Within r2SCAN+rVV10, 3R-ZnIn2S4 is found to have a volume of 22.5 Å³ per atom. Experiment gives it a volume of 22.65 Å³/atom (diffraction).

LaIrGaSn2 (P4/nmm) was studied in BEEF-vdW, where its volume equals 24.4 Å³ per atom.

Within r2SCAN+rVV10, Cd3GeO5 (P4/nmm) is found to have a volume of 13.5 Å³ per atom.

Within r2SCAN+rVV10, HoYCl6 (F222, no. 22) is found to have a volume of 30.4 Å³ per atom.

RaBaCuSi (Pmmn, no. 59) was studied in r2SCAN meta-GGA, where its volume equals 32.0 Å³ per atom.

NiCuZn (P3112, no. 151) was studied in r2SCAN meta-GGA, where its volume equals 11.6 Å³ per atom.

SrCd2Br6 (P-31m, no. 162) was studied in rev-vdW-DF2, where its volume equals 31.8 Å³ per atom.

LiYTe2 (P3m1, no. 156) was studied in r2SCAN+rVV10, where its volume equals 31.2 Å³ per atom.

LaIr3B2 (P6/mmm) was studied in r2SCAN meta-GGA, where its volume equals 13.9 Å³ per atom. Experimentally, it has a volume of 13.82 Å³/atom (diffraction).

BC2N (Amm2, no. 38) was studied in r2SCAN+rVV10, where its volume equals 8.8 Å³ per atom.

Pb3ZnSnGe4O14 (C2) was studied in r2SCAN meta-GGA, where its volume equals 14.2 Å³ per atom.

Eu2NF2 (P3m1, no. 156) was studied in r2SCAN meta-GGA, where its volume equals 15.9 Å³ per atom.